With r²SCAN, we obtain for Au2Ir3Mn2V (Pmma) a V/N of 14.9 A^3/atom. Calculations on GaFeCa2O6 (P2_1/c) with r²SCAN+rVV10 yield a formation energy per atom of -2.39 eV per atom. With HSE06, we obtain for AlLaN2 (I-42d) a theoretical min. direct gap of 3.41 eV and a theoretical band gap with SOC of 3.15 eV. Calculations on the Bi3LiO8 (110) surface (Immm) with r²SCAN+rVV10 yield a vacuum work function of 5.50 eV. Calculations on AgLiSiTe3 (Cc) with HSE06 yield a theoretical electronic band gap of 1.83 eV. Calculations on CsBa7Cu4(AsO4)7(SO4) (Pm) with r²SCAN+U yield a magnetization M of 0.00 μ_B/atom. With r²SCAN, we obtain for gamma′-tetracobalt nitride a formation energy per atom of 0.09 eV per atom. Calculations on the In2TlO4 (111) surface (Fd-3m) with r²SCAN yield a valence band maximum below the vacuum level of 5.33 eV. With r²SCAN, we obtain for Al7Ge2 (R-3m) a formation energy per atom of 0.12 eV per atom. With r²SCAN+rVV10, we obtain for Na17CaMg18RhBi17 (Cm) a crystal density of 4.96 g cm⁻³, an E_compound − E_competing phases of 44 meV atom⁻¹, an atomisation energy per atom of 2.40 eV per atom and a density of states at the Fermi level of 0.04 per eV per atom. Calculations on Ru2TmSi2 (I4/mmm) with r²SCAN yield a formation energy per atom of -0.97 eV per atom. With a fit to the RPA's screening (on r²SCAN's bands), we obtain for ZrMg3Ca6Li2S12 (Cm) a reciprocal screening length of 1.28 Å⁻¹. With r²SCAN, we obtain for Hf19C12Te5 (P-62m) a V/N of 15.9 A^3/atom. With r²SCAN, we obtain for Ni5Ge2 (Cmmm) a crystal density of 9.25 g cm⁻³, an atomisation energy per atom of 4.65 eV per atom and a density of states at the Fermi level of 0.336 per eV per atom. Calculations on MgSrB2O5 (C2/c) with a hybrid's calculation of manganese's light (HSE06 ΔSCF on r²SCAN+U's structure, scaled to measurement) yield a Mn²⁺ photoluminescence (PL) energy of 1.81 eV. With the study of doping limits (r²SCAN, against HSE06's band edges), we obtain for KGaP2 (P212121) a Fermi-level limit for hole doping, measured upward from the top of the valence band of 0.02 eV, an n-type doping limit below the CBM of 0.39 eV and a doping limit (lesser of n-type and p-type) of 0.02 eV. With r²SCAN, we obtain for Ti8N5 (P-4m2) a crystal density of 5.02 g cm⁻³, an E_compound − E_competing phases of 44 meV atom⁻¹, an atomisation energy per atom of 6.31 eV per atom and a density of states at the Fermi level of 0.49 per eV per atom. With r²SCAN, we obtain for the (211) surface of ZrV26 (Im-3m) a vacuum work function of 3.96 eV. Calculations on PtSc2Ge (P2_1/m) with r²SCAN yield a magnetization M of 0.00 μ_B/atom. Calculations on Ir5FeY2B2 (P4/mbm) with r²SCAN yield a crystal density of 14.15 g cm⁻³, an E_compound − E_competing phases of 53 meV atom⁻¹, an atomisation energy per atom of 6.78 eV per atom and a density of states at the Fermi level of 0.29 per eV per atom. Calculations on Sn5CuAgTe7 (P1) with r²SCAN yield a V/N of 30.1 A^3/atom. Calculations on AlSiCN (Pmc2_1) with a search for surface states (r²SCAN) (remark: may differ on a face or cut of like energy) yield a theoretical total extent of surface states into the band gap of 1.31 eV, a theoretical extent of occupied surface states into the band gap of 0.13 eV and a theoretical band gap narrowing due to unoccupied surface states of 1.19 eV. Calculations on the Pt6ReGe (111) surface (Fm-3m) with r²SCAN yield a surface energy γ of 1.50 J/m². With r²SCAN+rVV10, we obtain for NaLiLa6Co4Zn2B4 (P4mm) a magnetization M of 0.06 μ_B/atom.